zirconium iron aluminum silicide (Zr<sub>3</sub>FeAl<sub>3</sub>Si<sub>2</sub>) in P-62m, hexagonal, (10-10)-oriented surface, 17.1 Å thick film by r²SCAN+rVV10 -> electronic DOS in a window of about ±0.2 eV centered on the Fermi energy 0.478 states/eV per atom
OsO2Cl2 in I4/mmm by r²SCAN+D3(BJ)-ATM -> electronic DOS in a window of about ±0.2 eV centered on the Fermi energy 0.609 states/eV per atom, spin polarization P close to the Fermi level -43.58 %, largest local spin magnetic moment μ<sub>spin</sub> 0.272 Bohr magnetons
NbVRu2 in P4/mmm, (110) surface, 6.2 Å film by HSE06 -> electronic DOS in a window of about ±0.2 eV centered on the Fermi energy 0.579 states/eV per atom
magnesium aluminum boride (MgAlB<sub>4</sub>) in P6/mmm, hexagonal, (11-20)-oriented surface, 7.6 Å thick film by TASK -> electronic DOS in a window of about ±0.2 eV centered on the Fermi energy 0.178 states/eV per atom
lead telluride (PbTe<sub>2</sub>) in I4/mcm, tetragonal, (100)-oriented surface, 10.3 Å thick film by MS1 -> electronic DOS in a window of about ±0.2 eV centered on the Fermi energy 0.093 states/eV per atom
HfRhNiSn intermetallic in F-43m, cubic, (110)-oriented surface, 9.0 Å thick film by LDA -> electronic DOS in a window of about ±0.2 eV centered on the Fermi energy 0.717 states/eV per atom
BaAu2 in I41/amd by HSE06 -> electronic DOS in a window of about ±0.2 eV centered on the Fermi energy 0.326 states/eV per atom
NbCo intermetallic in Pnma, orthorhombic, (001)-oriented surface, 7.5 Å thick film by r2SCAN -> electronic DOS in a window of about ±0.2 eV centered on the Fermi energy 0.892 states/eV per atom
CaAg<sub>2</sub>Ga intermetallic in R-3m, rhombohedral, (10-10)-oriented surface, 5.2 Å thick film by r²SCAN+D3(BJ) (remark: doubtful) -> electronic DOS in a window of about ±0.2 eV centered on the Fermi energy 0.483 states/eV per atom
MnFe<sub>2</sub>Pt<sub>8</sub> intermetallic in C2/m, monoclinic, (100)-oriented surface, 13.3 Å thick film by r2SCAN -> electronic DOS in a window of about ±0.2 eV centered on the Fermi energy 0.717 states/eV per atom, spin polarization P close to the Fermi level -27.44 %, largest local spin magnetic moment μ<sub>spin</sub> 4.138 Bohr magnetons
HoIn<sub>3</sub> intermetallic in Pm-3m, cubic by BEEF-vdW -> electronic DOS in a window of about ±0.2 eV centered on the Fermi energy 2.189 states/eV per atom, average Fermi velocity 2.032 10⁵ m/s, spin polarization P close to the Fermi level -75.20 %, largest local spin magnetic moment μ<sub>spin</sub> 3.490 Bohr magnetons [lab value: ordered moment = 9 μB (for Ho, ground-state magnetic structure)]
YScRhPt in P4mm, (110) surface, 7.0 Å film by EV93 (remark: doubtful) -> electronic DOS in a window of about ±0.2 eV centered on the Fermi energy 0.690 states/eV per atom